[r²SCAN] triclinic CuMg2O8P2 (space group P-1), at T = 300 K: phonon frequency below which 50% of the heat is carried for a grain size of 100 nm = 107 cm^-1, phonon frequency below which 90% of the heat is carried for a grain size of 100 nm = 238 cm^-1
[r²SCAN] orthorhombic CrMg3N4 (space group Pmn21), at T = 600 K: lattice thermal conductivity along the a axis = 13 W/mK, lattice thermal conductivity along the b axis = 10 W/mK, phonon thermal conductivity parallel to c = 13 W/mK
[HSE] KScHBP2O9 (space group P-1): ε_inf = 2.55, refractive index (RI) = 1.60, birefringence = 0.024, R (below Eg) = 0.053, electronic polarizability = 14.6 Å³ per formula unit
[HSE06 + SOC] NaH2AsO4·H2O (space group P21/m), electrons: thermoelectric power at 300 K and a carrier density of 1e+18 cm⁻³ = -412 μV/K, thermoelectric power at 300 K and a carrier density of 1e+19 cm⁻³ = -220 μV/K, thermoelectric power at 300 K and a carrier density of 1e+20 cm⁻³ = -73 μV/K
[r²SCAN] orthorhombic GaLaOSe2 (space group Pca21) (remark: signs depend on the cell's orientation): r33^ion = -0.11 pm/V, r42^ion = -0.21 pm/V, r51^ion = -0.21 pm/V, r13^ion = -0.12 pm/V, r23^ion = 0.04 pm/V
[r2SCAN + SOC] monoclinic Bi2O5Sr2 (space group P21/m), conduction electrons: peak thermoelectric power factor per relaxation time at 300 K = 21 ×10¹⁰ W/(m K² s), peak thermoelectric power factor per relaxation time at 600 K = 45 ×10¹⁰ W/(m K² s), peak thermoelectric power factor per relaxation time at 900 K = 66 ×10¹⁰ W/(m K² s)
[r²SCAN] Eu3(BO3)2 (space group C2/c), at 600 K: cutoff frequency for 50% of the phonon heat transport = 45 cm^-1, cutoff frequency for 90% of the phonon heat transport = 126 cm^-1
[r²SCAN] orthorhombic AlH3 (space group Cmcm): theoretical bandgap energy = 3.6 eV [lab value: AlH3 (R-3c): optical gap 3.72 eV (powder, UV-vis diffuse reflectance absorption edge)]
[r2SCAN + SOC] orthorhombic FeNbP (space group Pnma) (remark: The undoped crystal's own electrons and holes change the coefficient by 10 μV/K or more up to 10²¹ per cm³ at 300 K, up to 10²¹ at 600 K and up to 10²¹ at 900 K, and the second set's often at heavier doping and lower temperature too. Those values, of which some even have their sign reversed, hang on the overlap, and on giving electrons and holes the same relaxation time. r2SCAN can close a real gap): intrinsic σ/τ at 300 K = 66 ×10¹⁸ per Ω m s, intrinsic σ/τ at 600 K = 65 ×10¹⁸ per Ω m s, intrinsic σ/τ at 900 K = 67 ×10¹⁸ per Ω m s
[r2SCAN+rVV10] triclinic Ga2MgSe2Te2 (space group P1), at T = 600 K: cubic-to-harmonic force ratio in percent at classical thermal displacements = 27, four-phonon share of heat-carrying phonon scattering in per cent = 14, coherence contribution to lattice thermal conductivity in percent = 3
[r2SCAN+U] monoclinic BiCaFeLaO6 (space group Pc) (remark: without LO-TO splitting): top zone-centre optical mode = 577 cm^-1
[HSE06 + SOC] rhombohedral BaF6Pb (space group R-3), conduction electrons: thermoelectric power at 600 K and a carrier density of 1e+18 cm⁻³ = -554 μV/K, thermoelectric power at 600 K and a carrier density of 1e+19 cm⁻³ = -357 μV/K, thermoelectric power at 600 K and a carrier density of 1e+20 cm⁻³ = -172 μV/K, thermoelectric power at 600 K and a carrier density of 1e+21 cm⁻³ = -49 μV/K
[r2SCAN+rVV10] orthorhombic AsBaInO (space group Pmc21): spontaneous polarization Ps = 30.6 μC cm⁻², upper bound on the polarization switching barrier = 78.5 meV per atom, upper limit on the depth of the polar energy well = 78.5 meV per atom, upper bound on the theoretical polarization switching field = 24.1 MV/cm, energy difference ΔE (non-polar reference minus polar structure) = 78.5 meV per atom
[HSE06 + SOC] beta-Mg2Si, conduction electrons: maximum power factor divided by relaxation time at 300 K with a Seebeck coefficient magnitude of at least 100 μV/K = 7.7 ×10¹⁰ W/(m K² s), maximum power factor divided by relaxation time at 600 K with a Seebeck coefficient magnitude of at least 100 μV/K = 41 ×10¹⁰ W/(m K² s)
[r2SCAN+U] trigonal Ca2O3V (space group P-3m1), at T = 600 K: cubic-to-harmonic force ratio in percent at classical thermal displacements = 21, four-phonon share of heat-carrying phonon scattering in per cent = 13, coherence contribution to lattice thermal conductivity in percent = 3
[HSE06 + SOC] monoclinic Sc2Te3 (space group C2/m), conduction electrons: thermoelectric power at 600 K and a carrier density of 1e+18 cm⁻³ = -45 μV/K, thermoelectric power at 600 K and a carrier density of 1e+19 cm⁻³ = -285 μV/K, thermoelectric power at 600 K and a carrier density of 1e+20 cm⁻³ = -193 μV/K, thermoelectric power at 600 K and a carrier density of 1e+21 cm⁻³ = -55 μV/K